When Nb7Ge (I4/mmm) (+3% uniaxial strain along [110]) is calculated with AM05, the calculated electronic band gap is 0.0 eV.

When TiTaO4 (P21/c) is calculated with r2SCAN meta-GGA, the ρ_calc is 7.218 g/cc, the average distance from each atom to its closest neighbor is 1.926 Å, the unit-cell parameter a is 7.237 Å, the b is 5.110 Å, the c lattice constant is 7.414 Å and the β angle of the conventional unit cell is 100.7 °.

We ran LAK on MnNi6Ga (P4/mmm) and found that its magnetic moment per atom is 0.9 μ_B/atom.

We ran r2SCAN+SOC on CeFe2In3 (P6/mmm) (remark: doubtful) and found that its density of electronic states g(E) within roughly 0.4 eV on either side of the Fermi level is 1.207 states/eV per atom, its maximum site-projected spin moment is 2.798 μB and its largest orbital moment magnitude on any atom is 0.410 μB.

When RhCo2Ni2Al5 (P4/mmm) is calculated with r2SCAN+SOC, the density of electronic states g(E) within roughly 0.2 eV on either side of the Fermi level is 0.477 states/eV per atom.

We ran r2SCAN meta-GGA on Ga2AlSb3 (Cm) and found that its directionally averaged hole effective mass (harmonic mean) is 0.098 mₑ.

We ran DFT (PBEsol) on MoPdSe4 (P21/c) and found that its bulk modulus B is 117 GPa.

We ran rVV10 on HgInTeI (P3m1) (-0.8% biaxial strain in the (0001) plane) and found that its CBM effective mass is 0.12 mₑ.

We ran BEEF-vdW on Cu4BeZnGe2Se6Te2 (Pm) and found that its calculated electronic band gap is 0.0 eV.

We ran PET-OMat-S (machine-learned potential) on Ni3Cu7 (C2/m) and found that its bulk modulus B is 162 GPa.

When RhMoO5 (Amm2) (at 2 GPa) is calculated with DFT (PBEsol), the V/N is 13 A^3/atom.

We ran DFT (PBEsol) on Mo5Ni4 (I4/mmm) (-2% uniaxial strain along [110]) and found that its V/N is 13 A^3/atom.

Measurements on unstrained ZrS3 (P21/m) find a hole mass of 0.49 m_e (along a, nano-ARPES). We ran GFN1-xTB (tight binding) on ZrS3 (P21/m) (+6.75% shear strain between [001] and [010]) (remark: doubtful: it relaxed to a cell whose proportions differ from the given one's by over 8%) and found that its directionally averaged hole effective mass (harmonic mean) is 1.388 mₑ, its strain energy is 9.242 meV atom⁻¹ and its τ_shear is 2.215 GPa.

When PtPdSi2 (P21/m) (+2.4% biaxial strain in the (010) plane) is calculated with optB88-vdW, the density of electronic states g(E) within roughly 0.2 eV on either side of the Fermi level is 0.272 states/eV per atom, the strain energy is 10.12 meV atom⁻¹ and the average in-plane normal stress (+ tensile, − compressive) is 4.126 GPa.

When CsFeI2Br (C2/m) (spins up-up-down) is calculated with mTASK, the magnetic moment per atom is 0.3 μ_B/atom.

We ran DFT (PBEsol) on AgCd2AlS4 (Aem2) and found that its CBM effective mass is 0.16 mₑ.